Computed values

tungsten molybdenum selenide (WMoSe4) (P-6m2, No. 187) was studied in optB86b-vdW, where its calculated widest gap near the Fermi level equals 0.764 eV and its calculated gap between filled and empty levels equals 0.764 eV. In experiments on Mo0.5W0.5Se2 (monolayer, P63/mmc), the optical gap is 1.63 eV (monolayer, 12 K, photoluminescence).
Within PBEsol, an aluminum-on-silicon substitution in FeB-type LaSi (Pnma, No. 62) (1-in-16 replacement) is found to have a substitution energy of 0.8 eV.
Within PBEsol, the (010) surface plane of MgIn2 intermetallic (C2/m, No. 12) (6.5 Å slab) is found to have a work function of 4.0 eV.
The (11-20) surface plane of AsGaInN (R3m, No. 160) (5.6 Å slab) was studied in PBE, where its electron affinity equals 4.5 eV.
Within PBEsol, the (100) surface plane of tantalum niobium nitride (TaNb3N4) (Imm2, No. 44) (7.4 Å slab) is found to have a density of states within about 0.2 eV of the Fermi level of 0.486 states/eV per atom.
A tungsten-on-tantalum substitution in tantalum niobium germanide (Ta2NbGe6) (C222, No. 21) (1-in-8 replacement) was studied in PBEsol, where its density of states within about 0.4 eV of the Fermi level equals 0.345 states/eV per atom.
Within PBEsol, the (0001) surface of Fe2O3 (R-3c) (8.8 Å film) is found to have a magnetic moment of 0.8 μB per atom.
The (10-10) surface plane of wurtzite CdTe (11.9 Å slab) was studied in PBEsol, where its calculated band gap equals 1.2 eV. Experiment gives CdTe (P63mc) a band gap of 1.47 eV (film, UV-Vis absorption).
Within PBE0@PBE, the (100) surface plane of Ge6Si (C2/m, No. 12) (H-passivated thin film, t = 16.3 Å) is found to have an ionization energy of 5.1 eV.
Within r2SCAN, the (11-20) surface plane of C3Si (R3m, No. 160) (5.6 Å slab) is found to have an electron affinity of 4.7 eV.
Nb2WVO8 (Cmm2) was studied in r2SCAN (remark: not the ground state), where its density of states within about 0.4 eV of the Fermi level equals 0.251 states/eV per atom, its spin polarisation near the Fermi level equals 27.10 % and its largest spin moment on one atom equals 1.482 μB.
PdNiGeSi (Pmc21) was studied in LDA, where its lowest optical phonon at the zone centre (negative if imaginary) equals 120.4 cm⁻¹.
Neutral hydrogen in an interstitial position in GeIn2O7Si (Cm, No. 8) (33-atom host supercell, chemical potentials taken from the elemental phases) was studied in revPBE (remark: doubtful: it includes the strain energy of another functional's geometry), where its formation energy equals 1.2 eV.
Within PET-OMAD-S (machine-learned potential), AsNb2P (Imm2, No. 44) is found to have a bulk modulus of 167 GPa.
Within HSE06@PBE, a sheet of 3R-WS2 (R3m) (2 layers) (remark: doubtful) is found to have an ionization energy of 5.5 eV. Experimentally, WS2 (R3m) has an ionisation energy of 5.74 eV (film, 1 layer).
The (11-20) surface plane of Ag2Ba2CS (P-6m2, No. 187) (4.3 Å slab) was studied in LDA (remark: doubtful: it includes the strain energy of another functional's geometry), where its surface energy equals 0.6 J/m².
MoSeTe (P63mc) was studied in LDA, where its hole mass (harmonic mean over directions) equals 1.102 m_e.
Neutral aluminum on the phosphorus site in Al2AsP (P-4m2, No. 115) (32-atom host supercell, chemical potentials taken from the elemental phases) was studied in r2SCAN (remark: doubtful: it includes the strain energy of another functional's geometry), where its formation energy equals 4.4 eV.
reidite (ZrSiO4) (I41/a) was studied in r²SCAN+rVV10, where its formation energy equals -3.4 eV per atom. Measurements on ZrSiO4 (phase not stated) find a formation enthalpy of -2024 kJ/mol (single crystal, 298.15 K, derived from oxide decomposition equilibrium).
Within TPSS, neutral phosphorus on the aluminum site in Al2NP (R-3m, No. 166) (28-atom host supercell, chemical potentials taken from the elemental phases) (remark: doubtful: it includes the strain energy of another functional's geometry) is found to have a formation energy of 0.4 eV.
Within optB88-vdW, a (001) film of GeO2 (about 9 Å thick, with S for the outermost O) is found to have a work function of 4.8 eV.
Ge3N4O2Si (P1, No. 1) was studied in LDA (remark: doubtful: it includes the strain energy of another functional's geometry), where its energy of mixing from Ge2N2O and Si2N2O in the Cmc21 structure equals -0.276 meV/atom.
Within LDA, an aluminum-on-mercury substitution in zinc blende HgSe (dopant: Al, 3.7%) is found to have a calculated gap between filled and empty levels of 0.000 eV.
The (001) surface plane of hafnium titanium oxide (HfTiO4) (P2/c, No. 13) (7.6 Å slab) was studied in PBEsol, where its ionization energy equals 6.1 eV.